Calculated properties

crystal & space group & system & theory & remark & result & lab value \\
\hline
smithsonite (ZnCO3) & R-3c & - & DFT (PBEsol) & - & enthalpy of formation -1.50 eV per atom & formation enthalpy = -812.78 kJ/mol (smithsonite, 298 K) \\
Sr2CuO3 & Immm & on the lattice of Sr2PdO3 & DFT (PBE) & - & DOS within ~0.2 eV of E$_F$ 0.121 states/eV per atom & - \\
BaSi & Cmcm & - & DFT (PBE) & doubtful & average Fermi velocity 2.807 10⁵ m/s & - \\
Lu & P63/mmc & - & r2SCAN meta-GGA & - & C$_{13}$ 20.14 GPa; C$_{33}$ 90.10 GPa; C$_{44}$ 27.71 GPa; polarization-averaged intraband plasma energy 4.094 eV; in-plane Drude plasma frequency 3.411 eV; c-axis unscreened plasma energy 5.197 eV & C13 = 28 GPa (single crystal), C33 = 81.83 GPa (hcp, single crystal, 198 K), C44 = 26.79 GPa (hcp, single crystal, 300 K) \\
yttrium indium nitride YInN$_2$ & #156 & - & HSE06@PBE & - & calculated band gap 1.51 eV & - \\
VZn3 & Pm-3m & at 2 GPa & PET-OMAD-S (machine-learned potential) & - & polycrystalline longitudinal sound velocity 5.420 km/s; speed of sound (shear waves, polycrystal) 2.998 km/s; θ$_D$ from the mean sound velocity 421.9 K & - \\
lonsdaleite silicon & - & - & WC & - & energy difference ΔE relative to the diamond-type (A4) structure 9.61 meV/atom & - \\
zinc-blende boron arsenide & - & at p = 2.5 GPa & DFT (PBEsol) & - & Hill-averaged Poisson ratio 0.160; polycrystalline longitudinal sound velocity 7.822 km/s; speed of sound (shear waves, polycrystal) 4.976 km/s; θ$_D$ from the mean sound velocity 687.1 K & BAs (cubic, F-43m) at ambient pressure: Poisson's ratio = 0.22; BAs (zincblende, F-43m) at ambient pressure: Debye temperature = 800 K \\
halite (sodium chloride) & - & +0.75% biaxial strain parallel to (001) & optB88-vdW & without LO-TO splitting & highest-frequency Γ mode without LO–TO splitting 182 cm^-1 & NaCl (Fm-3m): highest zone-centre phonon = 164 cm⁻¹ (film, far-infrared transmission) \\
rock-salt ScS & Fm-3m & at 2.5 GPa & DFT (PBE) & - & V/N 17.2 Å³ per atom & ScS (Fm-3m) at ambient pressure: volume = 17.23 Å³/atom (diffraction) \\
antifluorite magnesium stannide & - & - & optB88-vdW & without LO-TO splitting & highest-frequency Γ mode without LO–TO splitting 224 cm^-1 & highest zone-centre phonon = 221 cm⁻¹ (antifluorite, ceramic, 300 K, Raman spectroscopy) \\
CrB-type calcium monosilicide & - & -0.8% biaxial strain parallel to (001) & DFT (PBEsol) & without LO-TO splitting & highest-frequency Γ mode without LO–TO splitting 382 cm^-1 & CaSi (Cmcm): highest zone-centre phonon = 355.9 cm⁻¹ (film, micro-Raman at room temperature) \\
zinc germanium nitride (ZnGeN$_2$) & #166 & -1.2% biaxial strain parallel to (0001) & PBEsol on HSE06 bands + SOC & - & electron mobility averaged over all directions at room temperature 238.0 cm²/Vs; 300 K electron mobility averaged within the strain plane 249.7 cm²/Vs; electron mobility μ$_e$ normal to the strain plane at room temperature 214.7 cm²/Vs; Tr(μ$_h$)/3 at room temperature 64.11 cm²/Vs; μ$_p$ (∥ strained plane, avg., 300 K) 53.12 cm²/Vs; μ$_h$,⊥ (⊥ to strained plane, T = 300 K) 86.07 cm²/Vs & ZnGeN2 (alloy, P63mc): electron mobility = 17 cm²/(V s) (film, 295 K, Hall mobility, Hall effect) \\
HfSiC$_2$ & #156 & +0.8% biaxial strain parallel to (0001) & TASK & - & electron effective mass 0.31 m0 & - \\
wurtzite GaN & P63mc & - & DFT (PBE) & - & calculated smallest direct gap 1.734 eV & band gap = 3.39 eV (2H, direct) \\
magnesium zinc oxide MgZn$_3$O$_4$ & #215 & - & MS2 & doubtful: it includes the strain energy of another functional's geometry & enthalpy of formation -1.68 eV per atom & - \\
CsCl-type AuY & - & - & PBE+SOC & - & DOS within ~0.2 eV of E$_F$ 0.590 states/eV per atom; average Fermi velocity 5.740 10⁵ m/s & - \\
AlBN$_2$ & #115 & - & PET-OMAD-S (machine-learned potential) & - & V/N 8.1 Å³ per atom & - \\
Ru-Ir compound RuIr & #164 & - & DFT (PBE) & - & enthalpy of formation -0.02 eV per atom & - \\
AgCuSn2 & P-3m1 & - & MACE-MPA-0 (machine-learned potential) & - & K$_0$ 57 GPa & - \\
Lu$_2$VAsO$_8$ & #119 & - & DFT (PBEsol) & - & calculated band gap 3.43 eV & - \\
Cr-W compound CrW$_3$ & #225 & - & PET-OMAD-S (machine-learned potential) & - & K$_0$ 280 GPa & - \\
α-aluminum & - & +1.5% biaxial strain parallel to (001) & r2SCAN meta-GGA & - & DOS within ~0.2 eV of E$_F$ 0.359 states/eV per atom; average Fermi velocity 15.46 10⁵ m/s; polarization-averaged intraband plasma energy 12.38 eV; in-plane Drude plasma frequency 12.48 eV; c-axis unscreened plasma energy 12.19 eV; directionally averaged resistivity–mean free path product 5.322 10⁻¹⁶ Ω m² & unstrained Al (Fm-3m): plasma energy = 14.9 eV, plasma energy = 15 eV, product of resistivity and mean free path = 7.6 10⁻¹⁶ Ω m² (single crystal, by Fuchs' model, residual resistivity against thickness); unstrained Al (fcc, Fm-3m): plasma energy = 14.75 eV (optical) \\
B1 scandium arsenide & - & -2.4% biaxial strain parallel to (001) & MACE-MPA-0 (machine-learned potential) & - & wavenumber of the lowest-lying optical phonon at the Brillouin zone centre (negative if imaginary) 211.4 cm^-1 & - \\